Relaxed structures from a DFT study of AlN (P63mc) with O on 1.39% of the N sites (6.7×10²⁰ cm⁻³); periodic array of neutral dopants, at the undoped r2SCAN lattice

They can include metastable forms, forms that only their symmetry keeps from distorting, and reference structures, such as a clean host or a free molecule. Many lattices were held, and may come from another functional.

A doped cell (72 Al, 71 N and 1 O atoms), relaxed in r2SCAN on the undoped crystal's lattice:
144
Lattice="9.3212 -5.3816 0 0 -10.7632 0 0 0 -14.9372" pbc="T T T"
Al 4.659 -11.659 -14.931
Al 6.214 -8.969 -14.933
Al 4.662 -6.278 -14.931
Al 0 -3.589 -14.931
Al 3.107 -3.588 -14.933
O 0 -8.969 -13.062
N 6.219 -14.35 -13.033
N 1.55 -11.656 -13.033
N 4.662 -11.661 -13.029
N 7.769 -11.665 -13.033
N 3.102 -8.968 -13.033
N 6.214 -8.969 -13.033
N 1.552 -6.283 -13.033
N 4.659 -6.279 -13.029
N 7.771 -6.275 -13.033
N 0 -3.586 -13.029
N 3.107 -3.588 -13.033
Al 6.213 -12.556 -12.432
Al 1.594 -9.89 -12.425
Al 4.667 -9.867 -12.439
Al 7.765 -9.86 -12.439
Al 3.108 -7.175 -12.432
Al 6.21 -7.181 -12.439
Al 0 -7.129 -12.425
Al 1.556 -4.478 -12.439
Al 4.654 -4.485 -12.439
Al 7.727 -4.508 -12.425
Al 0 -1.795 -12.432
Al 3.111 -1.799 -12.439
N 7.772 -15.246 -10.546
N 6.213 -12.556 -10.535
N 1.549 -9.864 -10.546
N 4.659 -9.865 -10.541
N 7.767 -9.868 -10.541
N 0 -7.18 -10.546
N 3.108 -7.175 -10.535
N 6.216 -7.175 -10.541
N 1.554 -4.487 -10.541
N 4.662 -4.483 -10.541
N 0 -1.795 -10.535
N 3.105 -1.793 -10.541
Al 6.214 -8.969 -9.95
Al 3.107 -3.588 -9.95
Al 4.657 -11.658 -9.946
Al 7.764 -11.657 -9.942
Al 0 -8.969 -9.942
Al 3.111 -8.968 -9.942
Al 1.557 -6.276 -9.942
Al 4.665 -6.276 -9.946
Al 7.767 -6.283 -9.942
Al 0 -3.592 -9.946
Al 6.21 -3.586 -9.942
Al 1.554 -0.901 -9.942
N 6.214 -8.969 -8.052
N 3.107 -3.588 -8.052
N 4.66 -11.66 -8.048
N 7.768 -11.661 -8.046
N 0 -8.969 -8.049
N 3.106 -8.969 -8.046
N 1.553 -6.279 -8.046
N 4.661 -6.278 -8.048
N 7.768 -6.278 -8.046
N 0 -3.588 -8.048
N 6.215 -3.587 -8.046
N 1.553 -0.896 -8.046
Al 6.213 -12.556 -7.456
Al 1.554 -9.867 -7.454
Al 4.661 -9.866 -7.458
Al 7.767 -9.866 -7.458
Al 0 -7.175 -7.454
Al 3.109 -7.175 -7.456
Al 6.214 -7.176 -7.458
Al 1.554 -4.484 -7.458
Al 4.66 -4.485 -7.458
Al 7.767 -4.485 -7.454
Al 0 -1.796 -7.456
Al 3.107 -1.795 -7.458
N 6.214 -12.557 -5.558
N 1.553 -9.866 -5.555
N 4.661 -9.866 -5.559
N 7.767 -9.866 -5.559
N 0 -7.176 -5.555
N 3.107 -7.175 -5.558
N 6.214 -7.176 -5.559
N 1.554 -4.484 -5.559
N 4.66 -4.485 -5.559
N 7.768 -4.484 -5.555
N 0 -1.794 -5.558
N 3.107 -1.794 -5.559
Al 4.661 -11.66 -4.97
Al 7.766 -11.659 -4.971
Al 0 -8.969 -4.966
Al 3.109 -8.968 -4.971
Al 6.214 -8.969 -4.968
Al 1.555 -6.278 -4.971
Al 4.661 -6.279 -4.97
Al 7.768 -6.281 -4.971
Al 0 -3.588 -4.97
Al 3.107 -3.588 -4.968
Al 6.212 -3.586 -4.971
Al 1.553 -0.899 -4.971
N 4.66 -11.66 -3.072
N 7.766 -11.659 -3.071
N 0 -8.969 -3.06
N 3.109 -8.968 -3.071
N 6.214 -8.969 -3.069
N 1.555 -6.278 -3.071
N 4.661 -6.278 -3.072
N 7.768 -6.28 -3.071
N 0 -3.588 -3.072
N 3.107 -3.588 -3.069
N 6.213 -3.587 -3.071
N 1.553 -0.899 -3.071
Al 6.212 -12.556 -2.486
Al 1.561 -9.87 -2.492
Al 4.661 -9.867 -2.483
Al 7.768 -9.865 -2.483
Al 0 -7.167 -2.492
Al 3.109 -7.174 -2.486
Al 6.213 -7.175 -2.483
Al 1.553 -4.484 -2.483
Al 4.66 -4.486 -2.483
Al 7.761 -4.489 -2.492
Al 0 -1.796 -2.486
Al 3.108 -1.794 -2.483
N 6.213 -12.556 -0.584
N 1.554 -9.867 -0.58
N 4.66 -9.866 -0.583
N 7.768 -9.867 -0.583
N 0 -7.174 -0.58
N 3.109 -7.175 -0.584
N 6.215 -7.175 -0.583
N 1.553 -4.486 -0.583
N 4.662 -4.485 -0.583
N 7.767 -4.485 -0.58
N 0 -1.796 -0.584
N 3.107 -1.793 -0.583
Al 0 -8.969 -0.074
Al 7.762 -11.658 0.001
Al 3.112 -8.966 0.001
Al 1.559 -6.276 0.001
Al 7.768 -6.285 0.001
Al 6.209 -3.584 0.001
Al 1.553 -0.903 0.001
